{"compound": "hexagonal Mn₃Sn", "space_group": "P6₃/mmc", "method": "HISS", "DOS near E_F (about ±0.2 eV) [states/eV per atom]": 0.390, "spin polarization near E_F [%]": -36.94, "largest on-site spin moment [μ_B]": 3.781, "expt.": "ordered moment 3 μB (for Mn, by neutron diffraction)"}
{"compound": "tetragonal Cs₂AuH₅", "space_group": "I4mm", "method": "SevenNet-l3i5 (machine-learned potential)", "volume [Å³/atom]": 23.0}
{"compound": "orthorhombic SrPdIrAl₅", "space_group": "Imm2", "method": "r2SCAN", "elastic-constant Debye temperature T_D [K]": 346.5}
{"compound": "monoclinic K₂CaHfSe₄", "space_group": "P2/m", "method": "HSEsol", "computed band gap [eV]": 1.67}
{"compound": "orthorhombic ordered MnGa₀.₂₅Al₀.₇₅", "space_group": "Pmmm", "system": "non-spin-polarized", "method": "WC", "DOS near E_F (about ±0.4 eV) [states/eV per atom]": 1.813}
{"compound": "SrBi2O6", "space_group": "P-31m", "system": "+2% uniaxial strain along [11-20]", "method": "PBEsol", "volume [Å³/atom]": 16.1, "expt.": "unstrained SrBi2O6 (P-31m): volume 15.77 Å³/atom (diffraction)"}
{"compound": "tetragonal Zr₂GeSiO₈", "space_group": "I-4", "method": "MS2", "harmonic mean of the directional hole effective masses [m₀]": 1.533}
{"compound": "cubic TaB (tantalum monoboride)", "space_group": "Fm-3m", "method": "MS1", "DOS near E_F (about ±0.2 eV) [states/eV per atom]": 0.176, "mean magnitude of the group velocity on the Fermi surface [10⁵ m/s]": 6.483}
{"compound": "orthorhombic Cu₂HgGeS₄", "space_group": "Pmn2₁", "system": "pressurized to 12 GPa", "method": "PBEsol", "photon energy at which the absorption coefficient reaches 10 μm⁻¹ [eV]": 2.091, "power reflection coefficient at 589 nm [%]": 32.35, "n at 589 nm": 3.568, "extinction coefficient κ (λ = 589 nm)": 0.480, "n at 193 nm": 2.191, "extinction coefficient κ (λ = 193 nm)": 1.836}
{"compound": "tetragonal Pt₄Co₄Al", "space_group": "I4/mmm", "method": "HSE06", "computed band gap [eV]": 0.00}
{"compound": "TiMnFePt", "space_group": "F-43m", "system": "+1.5% biaxial strain in the (001) plane", "method": "PBEsol", "total magnetic moment per atom [μB/atom]": 1.24}
{"compound": "monoclinic GaAl₅P₄N₂", "space_group": "Cm", "method": "r2SCAN", "CBM effective mass [m₀]": 0.22}